Q: What does MACE-MPA-0 (machine-learned potential) give for CoLa2MnSi2 [P-4m2]?
A: The mean atomic volume is 20.5 A^3/atom.

Q: What does DFT-PBE give for Ag3In3Sn2 [Pmm2] (at 4 GPa)?
A: The mean atomic volume is 22.4 A^3/atom.

Q: What does DFT (LDA) give for CaIn [I4/mmm]?
A: The mean atomic volume is 26.1 A^3/atom.

Task: estimate the DFT-PBE result for YCoC2 [Amm2].
Answer: mean atomic volume 12.1 A^3/atom

Q: What does DFT-r2SCAN give for GaIn3N4 [P3m1] (+1.5% (0001) biaxial strain)?
A: The mean atomic volume is 14.9 A^3/atom.

Task: estimate the PET-OMat-S (machine-learned potential) result for Zn3As2 [Ia-3].
Answer: mean atomic volume 21.2 A^3/atom
In experiments on Zn3As2 (Pn-3m), the volume is 19.61 Å³/atom (diffraction).

Q: What does AM05 give for Pb5STe4 [I4/mmm] (+1% (001) biaxial strain)?
A: The mean atomic volume is 33.4 A^3/atom.

Task: estimate the PET-MAD-S 1.6 (machine-learned potential) result for spinel CdGa2O4 (ε_[110] = -2%, uniaxial).
Answer: mean atomic volume 11.3 A^3/atom

Q: What does DFT-PBEsol give for LaO6Pb2Ta [C2/m] (+1.2% (001) biaxial strain)?
A: The mean atomic volume is 15.3 A^3/atom.

Task: estimate the DFT-PBE result for Cl4MnNa2 [Pbam] (ε_[001] = +1.5%, uniaxial).
Answer: mean atomic volume 23.3 A^3/atom
Experimentally, unstrained Cl4MnNa2 (Pbam) has a volume of 22.66 Å³/atom (diffraction).

Task: estimate the PET-MAD-S 1.6 (machine-learned potential) result for rock-salt RbH [Fm-3m] (+1.5% biaxial strain in the (001) plane).
Answer: mean atomic volume 27.4 A^3/atom
When unstrained RbH (Fm-3m) is measured, the volume is 27.50 Å³/atom (diffraction).

Q: What does MEAM (force field) give for delta-Al3Pd2 [P-3m1]?
A: The mean atomic volume is 14.8 A^3/atom.

Q: What does DFT-PBE give for CoHfNiY [Pmc2_1]?
A: The mean atomic volume is 17.8 A^3/atom.

Q: What does PET-OMat-S (machine-learned potential) give for Al6C10Hf3Ta3 [P3m1] (under 10 GPa)?
A: The mean atomic volume is 11.1 A^3/atom.

Q: What does rVV10 give for hexagonal Ge2Sb2Te5 (-2.4% (0001) biaxial strain)?
A: The mean atomic volume is 30.8 A^3/atom.

Task: estimate the CHGNet 0.3.0+D3(BJ) (machine-learned potential) result for ScHO2 [Cmc21] (at 6 GPa).
Answer: mean atomic volume 9.7 A^3/atom